Calculated properties

At the PET-OMat-S (machine-learned potential) level, half-Heusler FeVSb shows a volume of 16.2 Å³ per atom.
According to rev-vdW-DF2, CsKTiF6 in P312 has a volume of 22.2 Å³ per atom.
At the AFQMC level, the lithium nitride LiN3 in C2/m shows a cohesive energy per atom of 4.090 eV atom⁻¹.
At the PBEsol level, Ca2CoNi2 in C2/m (remark: not the ground state) shows a ΔE_f of -0.01 eV atom⁻¹.
Experimentally, unstrained Cu2CdSnSe4 (I-42m) has a volume of 24.26 Å³/atom (diffraction). At the HSE06 level, stannite Cu2CdSnSe4 in I-42m (-2.4% biaxial strain in the (100) plane) shows a volume of 24.3 Å³ per atom.
At the rSCAN level, MgTaIr2 in Fm-3m shows a volume of 15.5 Å³ per atom.
When SrRbCO3F (P-6m2) is measured, a = 5.3, c = 4.79 Å. At the r2SCAN level, SrRbCO3F in P-6m2 shows a unit-cell parameter a of 5.291 Å, a lattice parameter c of 4.794 Å, a crystal density of 3.602 g/cm³, an average nearest-neighbour interatomic distance of 1.847 Å, a minimum distance from F to its nearest neighbors of 2.397 Å and a first-shell F bond distance (max.) of 2.397 Å.
According to PBEsol, CuAg2C3N3S3 in Cm (+2.4% biaxial strain in the (001) plane) has a lowest Γ-point phonon frequency excluding acoustic modes (imaginary reported as negative) of 40.18 cm-1, a mean electronic dielectric constant ε_∞ of 4.073 and a direction-averaged n(0) of 2.018.
Experiment gives MgSiN2 (Pna21) a smallest direct gap of 6.35 eV (film, optical transmittance). According to HSE06, chalcopyrite MgSiN2 ((001) biaxial strain, ε = +3%) has a theoretical smallest direct gap of 4.969 eV.
At the PET-MAD-S 1.6 (machine-learned potential) level, Cs4ZnSb2 in R-3m shows a volume of 53.4 Å³ per atom.
According to r2SCAN, the silver bismuth oxide AgBiO3 in C2/m has a ⟨d_NN⟩ (Bi site, 6-fold coordination) of 2.144 Å.
According to MACE-MPA-0 (machine-learned potential), RuLaBN in P4/nmm has a volume of 14.1 Å³ per atom.
According to HSE06+D3(BJ), the niobium vanadium oxide Nb3VO10 in Pm has a theoretical electronic band gap of 3.29 eV.
According to r2SCAN, CaHOI in P63mc (external pressure of 1.5 GPa) has a lowest Γ-point phonon frequency excluding acoustic modes (imaginary reported as negative) of 43.03 cm-1, a mean electronic dielectric constant ε_∞ of 3.595, a direction-averaged n(0) of 1.896 and a birefringence (n_e − n_o) of -0.029.
At the EAM (force field) level, PtAg3 in Pm-3m (+1% uniaxial strain along [001]) shows a volume of 16.0 Å³ per atom.
At the PBEsol level, Ba3IrO6 in C2/m (remark: not the ground state) shows a DOS within ~0.2 eV of E_F of 0.330 states/eV per atom, a spin polarization near the Fermi level of 73.18 % and a maximum site-projected spin moment of 1.254 μ_B.
According to PET-OMat-S (machine-learned potential), the silver silicide Ag4Si in I-42m has a single-crystal elastic constant C44 of 41.91 GPa and a ν_H of 0.364.
According to rVV10, the tin telluride SnTe in Pnma (-3% (100) biaxial strain, out-of-plane dimension fixed) has a lowest Γ-point phonon frequency excluding acoustic modes (imaginary reported as negative) of 15.08 cm-1.
According to PET-OMAD-S (machine-learned potential), ordered ZnS0.8Te0.2 in P3m1 has a lowest Γ-point phonon frequency excluding acoustic modes (imaginary reported as negative) of 18.82 cm-1.
According to GFN1-xTB (tight binding), B3N2P in I-4m2 (external pressure of 12 GPa) has a lowest Γ-point phonon frequency excluding acoustic modes (imaginary reported as negative) of 328.2 cm-1.
According to SevenNet-0+D3(BJ) (machine-learned potential), RbGaGe in P63/mmc has a volume of 29.9 Å³ per atom.
According to PBEsol, B6N2P2SbAs in P1 has a bulk modulus B of 145 GPa.
At the MACE-MPA-0 (machine-learned potential) level, Ti5AlMo3Ni3 in Cmm2 shows a Debye temperature (elastic) of 350.6 K.
According to r2SCAN, the molybdenum rhodium phosphide MoRhP in P-62m has a theoretical electronic band gap of 0.00 eV.